| Compound | Symmetry | System | Theory | Remark | Result | experiment |
|---|---|---|---|---|---|---|
| 1T-PtSe₂ | - | 2D sheet, 1-layer-thick film | GGA-PBE | - | ionization potential 5.64 eV | - |
| HfSi | - | thin film exposing the (001) face, thickness ~8 Å, Zr replacing the outermost Hf atoms | GGA-PBE | - | average nearest-neighbor distance 2.559 Å; vertical distance between the top and bottom atoms 6.822 Å; first-neighbor distance from a substitutional site to the film's host atoms 2.641 Å | - |
| Pb2HfTiO6 | P4/mmm | - | r²SCAN+rVV10 | - | ΔEf -2.67 eV/atom | - |
| GaAlNAs | P3m1 | (11-20) surface, 10.6 Å film | DFT-LDA | - | ionization potential 4.58 eV | - |
| orthorhombic HfO₂ | Pca2₁ | (100) surface, 7.9 Å thick | GGA-PBE | - | surface energy γ 1.14 J/m^2 | - |
| orthorhombic Ru₂NiAl₃ | Cmmm | Fe substitutional on Ru (Fe_Ru), 12.5% Fe-doped | GGA-PBEsol | doubtful | mean density of states in a window of roughly ±0.4 eV centred on EF 0.365 states/eV per atom | - |
| LaH3 | Fm-3m | (110) surface, 11.7 Å film | GGA-PBE | - | E_vac − E_CBM 2.10 eV | - |
| As₂Sb₂SeTeS₄ | - | 2D sheet | MACE-MPA-0 (machine-learned potential) | doubtful: it relaxed to a cell whose proportions differ from the given one's by over 8% | mixing energy relative to isostructural As₂Sb₂SeTe₅ and As₂Sb₂SeS₅ sheets 26.87 meV atom⁻¹ | - |
| alpha-CuInSe₂ | - | (110) surface, 4.2 Å thick | PET-MAD-S 1.6+D3(BJ) (machine-learned potential) | - | surface energy γ 0.49 J/m^2 | - |
| tetragonal Sr₂TiNbO₆ | I4/m | Na substitutional on Sr (Na_Sr), site fraction 1/6 | vdW-DF2 | - | mean density of states in a window of roughly ±0.4 eV centred on EF 0.181 states/eV per atom | - |
| rhombohedral InGaZnO₄ | R3m | Al substitutional on Ga (Al_Ga), site fraction 1/4 | HSE | - | computed widest DOS gap near the Fermi level EF 2.938 eV; computed electronic gap between occupied and empty levels 2.938 eV | undoped InGaZnO4 (R-3m): band gap = 3.27 eV (powder, optical gap) |
| CuPt-ordered In₂SbAs | - | (112̄0) surface, 8.9 Å thick | GGA-PBEsol | - | E_vac − E_CBM 4.02 eV | - |
| rhombohedral Li₆SbAs | R3̄m | neutral As vacancy (V_As), 32-atom supercell | HSE | doubtful | computed widest DOS gap near the Fermi level EF 0.444 eV; cell spin magnetic moment 1 Bohr magnetons | - |
| cubic Ni₄SiGeO₈ | F4̄3m | - | GGA-PBEsol | doubtful | net magnetic moment μ 0.57 μ_B/atom | - |
| orthorhombic ZrTiNbN₃ | Imm2 | (010) surface, 4.4 Å thick | r²SCAN | - | mean density of states in a window of roughly ±0.2 eV centred on EF 0.444 states/eV per atom | - |
| B2NP | P3m1 | (11-20) surface, 7.2 Å film | HSE06@PBE | - | E_vac − E_CBM 3.40 eV | - |
| tetragonal K₂BrCl | P4/mmm | neutral Cl vacancy (V_Cl), relative to the pure elements, supercell of 32 atoms | GGA-PBEsol | - | formation energy E_f 4.40 eV | - |
| alpha-Sr₂VO₄ | I4/mmm | (001) surface, 19.2 Å thick | GGA-PBE | - | workfunction 1.88 eV | - |
| orthorhombic Co₃NiSi₈ | Cmmm | neutral Co vacancy (V_Co) (site 2 of 2), relative to the pure elements, supercell of 24 atoms | GGA-PBEsol | - | formation energy E_f 2.84 eV | - |
| rock-salt TiC | Fm-3m | (001) surface, 12.9 Å film | GGA-PBEsol | - | workfunction 4.61 eV | work function = 3.8 eV ((001) face, experiment quoted from Oshima et al.) |
| CdZnTe2 | P3m1 | (11-20) surface, 9.0 Å film | HSE06@PBE | - | ionization potential 5.87 eV | - |
| monoclinic TiTa₂NbC₄ | P2/m | - | rev-vdW-DF2 | - | mean density of states in a window of roughly ±0.4 eV centred on EF 0.310 states/eV per atom | - |
| rhombohedral PTaC₂ | R3m | - | GGA-PBEsol | - | mean density of states in a window of roughly ±0.2 eV centred on EF 0.730 states/eV per atom; mean carrier speed at the Fermi energy 2.581 10⁵ m/s | - |
| monoclinic B₃N₂As | C2/m | (100) surface, 5.4 Å thick | DFT-LDA | - | mean density of states in a window of roughly ±0.2 eV centred on EF 0.089 states/eV per atom | - |